At the r²SCAN+rVV10 level, In3SbTe2 in P-3m1 shows a V/N of 28.8 A^3/atom.
According to hybrid DFT (HSE06), ZnPt(CN)4 in P42/mcm has a calculated Eg of 5.52 eV.
At the HSE06, on the structure from r²SCAN+rVV10, of the electrons alone, at long wavelengths level, vacancy-ordered double perovskite Cs2HfCl6 shows a HSE06 birefringence of 0.000 and a n (HSE06) of 1.681.
At the r²SCAN+rVV10 level, Ag3VO4 in I-42m shows a maximum eigenvalue of the hole effective-mass tensor of 2.62 m₀, a splitting between the top two valence bands at the VBM of 0.77 eV, a closest approach in energy of the next band to the lowest conduction band in the vicinity of the CBM of 1.55 eV, a minimum energy spacing between the highest and second-highest valence bands near the band edge of 0.47 eV, a magnitude of the exchange splitting of the conduction band edge of 0.00 eV and an energy separation between the VBM and the opposite-spin valence band edge of 0.00 eV.
At the DFT (PBEsol) level, LaTcPO in P4/nmm shows a V/N of 17.2 A^3/atom.
At the DFT (r2SCAN) level, NaSc(SO4)2 in C2/m shows a frequency of the most intense IR-active phonon from 770 to 1250 cm⁻¹ of 1013 1/cm, a fraction of the full-spectrum IR intensity in the strongest line between 770 and 1250 cm⁻¹ of 27 %, an IIR of the most intense line in the range 770–1250 cm⁻¹ of 2621 km/mol per formula unit and a total IR intensity per unit volume between 770 and 1250 cm⁻¹ of 43.18 km/mol per Å³.
At the the Bethe-Salpeter equation (on r²SCAN's bands) level, Rb2AgPdCl5 in P4/mmm shows a BSE-calculated electron–hole binding energy of the lowest-lying spin-singlet exciton of 1.282 eV, a first bright exciton energy above S1 of 1067 meV, a total oscillator strength f_tot of the first bright exciton of 1.92 per nm³, an oscillator strength f of the lowest-energy bright exciton, maximized over light polarization of 2.9 per nm³ and an exciton singlet–triplet splitting of 577.8 meV.
Experiment gives ZnGa2Te4 (defect chalcopyrite, I-4) a band gap of 1.35 eV (298 K, structure assignment uncertain). According to hybrid DFT (HSE06), ZnGa2Te4 in P-42m has a calculated Eg of 1.40 eV.
At the rev-vdW-DF2 level, TaBr2F2 in Immm shows a volumetric mass density of 5.79 g cm⁻³.
According to hybrid DFT (HSE06), KTlAl2Te4 in I-4 has a calculated Eg of 2.76 eV.
According to DFT (r2SCAN), AlTaO4 in P3121 has an electronic part of the relative permittivity (εel) of 2.66.
At the r²SCAN+rVV10, averaged at 300 K level, PbMnTeI2 in P3m1 shows a mean hole effective mass mh* of 0.91 m₀.
Measurements on HgBr2 (Cmc21) find a volume of 32.73 Å³/atom (diffraction). At the r²SCAN+D4 level, HgBr2 in P-3m1 shows a V/N of 30.0 A^3/atom.
At the DFT (r2SCAN) level, LaPb in Pmmm shows a heat of formation of -0.74 eV/atom.
According to PET-OMAD, LiNbTe2 in P63/mmc has a (∂P/∂T)_V at room temperature (MLIP) of 1.52 MPa/K.
At the RPBE against the same mixture level, Sc2ZrIn in P4/mmm (compare: mixture) shows a RPBE energy relative to the mixture of competing phases of 44 meV/atom.
At the DFT (r2SCAN) level, AcInSb2 in Cmcm shows a volumetric mass density of 7.22 g cm⁻³, a cohesive energy of the solid of 3.57 eV/atom and a DOS at the Fermi level of 0.237 per eV per atom.
According to DFT (r2SCAN), LiSc2Ru in Fm-3m has an energy relative to competing phases of 35 meV/atom and a DOS at the Fermi level of 0.71 per eV per atom.
According to DFT (PBEsol), Li2SrSnS4 in I-42m has a maximum longitudinal piezoelectric constant e33 of 0.38 C/m², a maximum longitudinal piezoelectric strain coefficient of 8.6 pC/N, a maximum longitudinal piezoelectric voltage coefficient of 85.2 mV m/N, a largest shear component of the piezoelectric tensor dij of 27.8 pC/N, a hydrostatic piezoelectric coefficient dh of 0.0 pC/N and a maximum thickness-mode coupling k_t² for longitudinal bulk acoustic waves of 2.3 %.
According to r²SCAN+D4, WMoSeS3 in P3m1 has an electron effective mass for density of states calculations of 1.88 m₀, a closest approach in energy of the next band to the lowest conduction band in the vicinity of the CBM of 0.10 eV, a smallest principal value of the conduction-band effective mass tensor of 0.37 m₀, a maximum directional electron effective mass of 3.06 m₀, a CB to CB+1 separation ΔE at the CBM k-point of 0.14 eV and a m*_DOS,h of 1.07 m₀.
At the DFT (r2SCAN) level, AuCu3-type YIn3 shows a hyperbolic bandwidth of 0.00 eV, a CIE 1976 lightness (L*) of 88, a minimum plasma energy over polarizations of 6.44 eV and a reflectance R at λ = 633 nm of 73 %.
According to DFT (r2SCAN), SrCu4Sn2 in I4/mcm has a volumetric mass density of 7.43 g cm⁻³, an energy relative to competing phases of 34 meV/atom, a cohesive energy of the solid of 3.65 eV/atom and a DOS at the Fermi level of 0.29 per eV per atom.
At the DFT (PBEsol) level, BaAgO2 in P4/mmm shows a volumetric mass density of 7.07 g cm⁻³ and a DOS at the Fermi level of 0.15 per eV per atom.
At the r²SCAN+rVV10 level, Hg2Zn2(SO4)3 in C2 shows a net spin moment of 0.00 Bohr magnetons per atom.